Calculated properties

1. La2NiIn5Ga5 [I-4m2], -1.6% biaxial strain in the (001) plane: r²SCAN theoretical electronic band gap 0.00 eV
2. cotunnite (PbCl2) [Pnma], +4.5% biaxial strain in the (001) plane, other dimensions held: PBE0@PBE theoretical electronic band gap 5.37 eV [observed: unstrained PbCl2 (orthorhombic, Pnma): band gap = 4.88 eV (298 K)]
3. Hf2PbCaO6 [Amm2, No. 38]: GGA-PBE theoretical electronic band gap 3.23 eV
4. GaInP2 [P3m1, No. 156]: r²SCAN theoretical electronic band gap 1.06 eV [observed: Ga0.5In0.5P (alloy, F-43m): band gap = 1.9 eV (298 K, direct, random alloy (disordered Ga/In))]
5. CaF2-type NiSi2, -3% axial strain in the [001] direction: r²SCAN theoretical electronic band gap 0.00 eV
6. Li3As [Pm-3m]: GGA-PBEsol theoretical electronic band gap 0.00 eV
7. Ag2K2SeTe [P4mm, No. 99], uniaxial strain ∥ [001]: +2.4%, transverse dimensions constant: HSE06@PBE theoretical electronic band gap 1.35 eV
8. Cu3NiPt [R3m, No. 160], (0001)-plane biaxial strain: +1%: DFT-LDA theoretical electronic band gap 0.00 eV
9. AlB5N6 [Amm2, No. 38]: r2SCAN+rVV10 theoretical electronic band gap 3.15 eV
10. Al4NiRu [R-3m, No. 166]: SCAN theoretical electronic band gap 0.00 eV
11. ZrRb4Se4 [P-43m, No. 215], biaxially strained by +2% in the (110) plane, cell otherwise fixed: HSE06@PBE theoretical electronic band gap 3.45 eV
12. Sb2SeTe2, sheet, +2% uniaxial strain along a shortest lattice vector: r²SCAN theoretical electronic band gap 0.72 eV
13. Rb3Sb2Cl9 [P321]: PBE0@PBE theoretical electronic band gap 3.63 eV
14. PbSi4C5 [R3m], -2.4% biaxial strain in the (0001) plane: HSE theoretical electronic band gap 0.94 eV
15. AlCuO2 [P3m1, No. 156]: GGA-PBEsol theoretical electronic band gap 0.00 eV
16. SnTlIn2Ti12 [P-6m2, No. 187]: rev-vdW-DF2 theoretical electronic band gap 0.00 eV
17. RuHfBa2O6 [P4/mmm, No. 123]: DFT-LDA (remark: not the ground state) theoretical electronic band gap 0.00 eV
18. Si2N2O [Cmc21], +1.2% uniaxial strain along [100]: HSE06@PBE theoretical electronic band gap 6.49 eV
19. beta-quartz GeO2: DFT-LDA theoretical electronic band gap 2.72 eV [observed: GeO2 (rutile, P42/mnm): band gap = 4.68 eV (10 K, optical absorption)]
20. TaWMoS6 [P3m1], -0.75% biaxial strain in the (0001) plane: r2SCAN+D3(BJ) theoretical electronic band gap 0.00 eV
21. InScN2 [P4/mmm, No. 123]: GGA-PBEsol theoretical electronic band gap 0.56 eV
22. SnGeS2Se2 [Pm, No. 6], +0.8% axial strain in the [001] direction: B3LYP theoretical electronic band gap 1.35 eV
23. TiZrO4 [Cmmm, No. 65], [100], [001] shear strain component = +0.75%: HSE theoretical electronic band gap 3.60 eV [observed: unstrained TiZrO4 (alloy, Pbcn): band gap = 3.65 eV (diffuse reflectance at room temperature)]
24. GeBiSbTe4, sheet, +2% biaxial strain in its plane: GLLB-SC (remark: doubtful: the k-points may have missed a band edge, or a crossing of bands) theoretical electronic band gap 0.44 eV